Calculated properties

According to r²SCAN, polar orthorhombic HfO2 (space group 29) with cation-site Y at 6.25% and compensating O vacancies on 1.56% of the O sublattice ((001) film, -1% biaxial strain, one Hf30Y2O63 SQS) (remark: not checked against measurements) has an a lattice parameter of 5.208 Å, a unit-cell edge b of 4.995 Å and a lattice parameter c of 5.121 Å. At the LDA level, polar orthorhombic (Pca21) HfO2 with Cd on 9.38% of the cation sites and compensating vacancies on 4.69% of the O sites (stress-free, one quasi-random Hf29Cd3O61 cell) (remark: not checked against measurements) shows an a lattice parameter of 5.160 Å, a unit-cell edge b of 4.999 Å and a lattice parameter c of 5.033 Å. According to LDA, wurtzite ZnO with 25% Li and 25% Sc on the cation sublattice (zero stress, one Zn24Li12Sc12O48 special quasirandom structure (SQS)) (remark: not checked against measurements) has an a lattice parameter of 3.335 Å and a lattice parameter c of 4.661 Å. At the GGA-PBEsol level, h-BN-like GaN with 25% Dy substitution on the cation sublattice, layers constrained to be planar (zero stress, one Ga36Dy12N48 special quasirandom structure (SQS)) (remark: not checked against measurements) shows an a lattice parameter of 3.484 Å and a lattice parameter c of 4.763 Å. According to r²SCAN, cubic rocksalt (B1) AlN with zinc and titanium substituting 25% and 25% of the cations, respectively (zero stress, one Al24Zn12Ti12N48 special quasirandom structure (SQS)) (remark: not checked against measurements) has an a lattice parameter of 4.172 Å. At the r²SCAN level, polar orthorhombic (Pca21) ZrO2 with Cr on 18.8% of the cation sites and compensating vacancies on 4.69% of the O sites (stress-free, one quasi-random Zr26Cr6O61 cell) (remark: not checked against measurements; the polar phase is strongly distorted) shows an a lattice parameter of 5.225 Å, a unit-cell edge b of 5.046 Å and a lattice parameter c of 5.073 Å. According to r²SCAN, YAgPb [P-62m] has a unit-cell parameter a of 7.536 Å and a c of 4.504 Å. According to r²SCAN, hafnium diarsenide (HfAs2) [Pnma, #62] (b is the shortest and c the longest lattice vector) has a unit-cell parameter a of 6.801 Å, a unit-cell edge length b of 3.696 Å and a c of 8.975 Å. Experiment gives HfAs2 (Pnma) a = 6.768, b = 3.672, c = 8.934 Å (powder X-ray diffraction, on the paper's own axes). At the r2SCAN+rVV10 level, w-Zn0.67Mg0.33O with 4.17% Sc and 2.08% compensating vacancies on the cation sublattice (zero stress, one Zn29Mg16Sc2O48 special quasirandom structure (SQS)) (remark: not checked against measurements) shows an a lattice parameter of 3.270 Å and a lattice parameter c of 5.072 Å. At the r2SCAN+rVV10 level, cubic zinc-blende GaN with 8.33% of the cations substituted by Mg and 8.33% by Ti (zero stress, one Ga40Mg4Ti4N48 special quasirandom structure (SQS)) (remark: not checked against measurements) shows an a lattice parameter of 4.514 Å. At the r²SCAN level, titanium carbosilicide (Ti3SiC2) [P6_3/mmc, #194] shows a unit-cell parameter a of 3.0669 Å and a c of 17.6801 Å. Measurements on it find a = 3.074, c = 17.68 Å (diffraction). At the GGA-PBEsol level, polar o-ZrO2 with 3.12% of the cations replaced by Te (zero stress, one Zr31TeO64 special quasirandom structure (SQS)) (remark: not checked against measurements) shows an a lattice parameter of 5.267 Å, a unit-cell edge b of 5.058 Å and a lattice parameter c of 5.076 Å. At the r²SCAN level, ZB AlN containing 41.7% erbium (cation basis) (zero stress, one Al28Er20N48 special quasirandom structure (SQS)) (remark: not checked against measurements) shows an a lattice parameter of 4.711 Å. According to GGA-PBEsol, polar o-ZrO2 co-doped with cation-site Sc (3.12%) and anion-site F (1.56%) (zero stress, one Zr31ScO63F special quasirandom structure (SQS)) (remark: not checked against measurements) has an a lattice parameter of 5.255 Å, a unit-cell edge b of 5.049 Å and a lattice parameter c of 5.073 Å. According to r²SCAN, layered hexagonal GaN co-doped with 8.33 cat% Ca and 8.33 cat% Si, held flat (zero stress, one Ga40Ca4Si4N48 special quasirandom structure (SQS)) (remark: not checked against measurements) has an a lattice parameter of 3.363 Å and a lattice parameter c of 4.607 Å. According to r²SCAN, w-ZnO ((0001) film, biaxial in-plane strain of -2%) (remark: not checked against measurements) has an a lattice parameter of 3.171 Å and a lattice parameter c of 5.316 Å. At the LDA level, w-GaN:Lu with Lu at 16.7% of cation sites ((0001) film, -1% biaxial strain, one Ga40Lu8N48 SQS) (remark: not checked against measurements) shows an a lattice parameter of 3.205 Å and a lattice parameter c of 5.231 Å. At the GGA-PBEsol level, zirconium monophosphide (ZrP) [Fm-3m, #225] shows a unit-cell parameter a of 5.2346 Å. In experiments on it, a = 5.27 Å (diffraction). At the r2SCAN+rVV10 level, w-GaN:B with B at 16.7% of cation sites ((0001) film, +3% biaxial strain, one Ga40B8N48 SQS) (remark: not checked against measurements) shows an a lattice parameter of 3.162 Å and a lattice parameter c of 4.949 Å. According to LDA, rutile TiO2 with 1 B for Ti and 1 Ta for Ti in 8 formula units (lowest arrangement found, stress-free, space group P1, the ideal rutile cell's axes a ≤ b) (remark: not checked against measurements) has a unit cell parameter a of 4.563 Å, a cell parameter along the b axis of 4.660 Å, a c of 2.894 Å, a volume per formula unit of 30.76 Å^3 and a maximum deviation of the cell angles from 90° of 0.3 degrees. According to LDA, wurtzite GaN with 8.33% Ca and 8.33% Zr on the cation sublattice ((0001) film, 0% biaxial strain, one Ga40Ca4Zr4N48 SQS) (remark: not checked against measurements) has an a lattice parameter of 3.239 Å and a lattice parameter c of 5.184 Å. According to r²SCAN, halite-type Ga0.75Sc0.25N with yttrium replacing 4.17% of the host cations (zero stress, one Ga34Sc12Y2N48 special quasirandom structure (SQS)) (remark: not checked against measurements) has an a lattice parameter of 4.333 Å. At the r2SCAN+rVV10 level, wurtzite ZnO with Li on 4.17% of the cation sites and Sc on 4.17% of the cation sites (stress-free, one quasi-random Zn44Li2Sc2O48 cell) (remark: not checked against measurements) shows an a lattice parameter of 3.234 Å and a lattice parameter c of 5.180 Å. At the LDA level, wurtzite AlN with Mg on 12.5% of the cation sites and Ti on 12.5% of the cation sites (stress-free, one quasi-random Al36Mg6Ti6N48 cell) (remark: not checked against measurements) shows an a lattice parameter of 3.153 Å and a lattice parameter c of 4.941 Å.